Calculated properties

Formula; Space group; Case; observed; Method; Remark; Result
tetragonal LaYBi(100) surface; P4/nmm; d_slab = 11.5 Å; -; DFT-HSE06; -; electronic density of states near the Fermi level (within about 0.2 eV) 0.877 states/eV per atom
tetragonal Sr₂MnS₂F₂; P4̄m2; neutral manganese-on-strontium antisite (Mn(Sr)), 28-atom simulation cell; -; DFT-PBEsol; -; "mean outward displacement of first-shell atoms from the defect site -0.137 Å; maximum host-atom displacement Δr_max 0.154 Å"
tetragonal MgLa₁₄Bi; P4/mmm; neutral bismuth-on-lanthanum antisite (Bi(La)) (site 4 of 5), 32-atom simulation cell; -; r²SCAN+D3(BJ)+SOC; -; electronic density of states near the Fermi level (within about 0.4 eV) 1.326 states/eV per atom
cubic Pt; Fm3̄m; substitutional niobium dopant (Nb(Pt)), x_Nb = 12.5%; -; DFT-PBEsol; -; electronic density of states near the Fermi level (within about 0.4 eV) 0.971 states/eV per atom
trigonal InAl₂NAs₂(112̄0) surface; P3m1; d_slab = 9.6 Å; -; r²SCAN+rVV10; -; electron affinity 4.54 eV
trigonal ScInN₂(112̄0) surface; P3m1; d_slab = 8.9 Å; -; DFT-r2SCAN; -; surface energy per unit area 1.61 J m⁻²
rhombohedral KBiSe₂; R3m; neutral missing selenium atom (v(Se)) (site 2 of 2), 28-atom simulation cell; undoped KBiSe2 (R-3m): band gap 1.09 eV (powder, diffuse reflectance); DFT-HSE06; -; "theoretical largest eigenvalue gap in the neighborhood of the Fermi level 1.241 eV; theoretical occupied-unoccupied gap 1.241 eV"
Ba2SiS4; P21/m; -; -; MACE-MPA-0 (machine-learned potential); -; θ_D from elastic constants 220.2 K
tetragonal SrTa₂O₆; P4/mmm; hafnium substituting for tantalum (Hf(Ta)), site fraction 1/8; -; DFT-r2SCAN; -; "cell length a 3.945 Å; unit cell dimension c 8.033 Å; average distance from the dopant site to its 6 nearest neighbors 2.068 Å; volume change per atom 1.432 %"
triclinic Sb₄In₂Se₃S₅Cl₂; P1; -; -; DFT-PBEsol; doubtful; hole effective mass (harmonic mean over directions) 0.483 m_e
monoclinic Na₂Tl₃Br₅(100) surface; C2/m; d_slab = 12.7 Å; -; HSE03; doubtful: it includes the strain energy of another functional's geometry; surface energy per unit area 0.15 J m⁻²
orthorhombic Co₂PtCu₅; Cmmm; ruthenium substituting for cobalt (Ru(Co)) (next to 2 Co and 10 Cu), site fraction 1/8; -; DFT-r2SCAN; doubtful; total magnetic moment per cell 15.58 Bohr magnetons
tetragonal Ti₄NbGe₃(100) surface; I4/mcm; d_slab = 10.0 Å; -; HISS; -; WF 4.15 eV
orthorhombic CsPb₂Cl₅; Immm; -; CsPb2Cl5 (tetragonal layered, I4/mcm): bulk modulus 13.1 GPa (single crystal, 300 K, high-pressure single-crystal X-ray diffraction); PET-OMAD-S+D3(BJ) (machine-learned potential); -; compression modulus 27 GPa
scheelite-type BaWO₄; I4₁/a; -; -; mBEEF; -; "theoretical largest eigenvalue gap in the neighborhood of the Fermi level 5.179 eV; theoretical occupied-unoccupied gap 5.179 eV"
monoclinic CsCo₃O₆; C2/m; -; -; DFT-r2SCAN; -; atomic volume 14.3 Å^3/atom
MgPt2Ni; I4/mmm; (100) surface, 7.8 Å film; -; DFT-HSE06; -; total magnetic moment per atom 0.36 Bohr magnetons per atom
monoclinic Sc₆Se₂S₃(010) surface; C2/m; d_slab = 11.0 Å; -; DFT-PBEsol; -; electronic density of states near the Fermi level (within about 0.2 eV) 0.686 states/eV per atom
Pd; Fm-3m; Sb substituting for Pd, 1 in 27; -; DFT-r2SCAN; -; electronic density of states near the Fermi level (within about 0.4 eV) 1.454 states/eV per atom
Ga2Al2AsSb3; Pm; -; -; rev-vdW-DF2; -; "theoretical largest eigenvalue gap in the neighborhood of the Fermi level 0.309 eV; theoretical occupied-unoccupied gap 0.309 eV"
orthorhombic CoRu₃Ni₃; Imm2; -; -; r²SCAN+rVV10; -; "electronic density of states near the Fermi level (within about 0.4 eV) 1.145 states/eV per atom; spin polarization near the Fermi level -20.75 %; maximum spin magnetic moment on a single atom 2.063 Bohr magnetons"
IrIn₂; -; (110) slab, ~9 Å thick, outermost In replaced by Sn; -; DFT-PBEsol; -; "nearest-neighbor distance averaged over all atoms 2.693 Å; thickness between the outermost atoms 6.675 Å; distance from a substituent to the closest unsubstituted atom of the slab 2.694 Å"
triclinic Cd₄Hg₄TeS₇; P1; -; -; PET-OMat-S (machine-learned potential); -; atomic volume 27.7 Å^3/atom
rhombohedral Hf₃Zr₉O₄; R32; -; -; DFT-PBEsol; -; electronic density of states near the Fermi level (within about 0.4 eV) 0.599 states/eV per atom
shortite Na₂Ca₂C₃O₉; -; boron substituting for carbon (B(C)) (site 1 of 2), site fraction 1/6; -; r²SCAN+rVV10; -; ΔE_sub -0.39 eV
Hf6In2N; P-3m1; -; -; DFT-PBEsol; -; lowest Γ-point phonon frequency excluding acoustic modes (imaginary reported as negative) 55.19 1/cm
cubic NaCaP; F4̄3m; -; -; DFT (LDA); -; theoretical minimum vertical band gap 1.944 eV
Yb2MnS4; I41/amd; O substituting for S, 1 in 16; -; DFT-PBEsol; "doubtful; 4f moments left out"; "electronic density of states near the Fermi level (within about 0.4 eV) 0.010 states/eV per atom; total magnetic moment per cell 20 Bohr magnetons; spin polarization near the Fermi level 72.86 %"
trigonal Mg₂CdZnO₄; P3m1; -; -; HSEsol; -; theoretical bandgap energy 2.16 eV
cubic MoMnFeGa; F4̄3m; tin substituting for gallium (Sn(Ga)), site fraction 1/8; -; DFT (LDA); doubtful: it includes the strain energy of another functional's geometry; ΔE_sub 1.11 eV
rhombohedral Ag₆Cu; R3̄; -; -; PET-OMAD-S (machine-learned potential); without LO-TO splitting; maximum zone-center phonon frequency (no LO-TO splitting) 176 1/cm
Ti3Ir; Fm-3m; (110) surface, 8.8 Å film; -; DFT-HSE06; doubtful: it includes the strain energy of another functional's geometry; surface energy per unit area 2.09 J m⁻²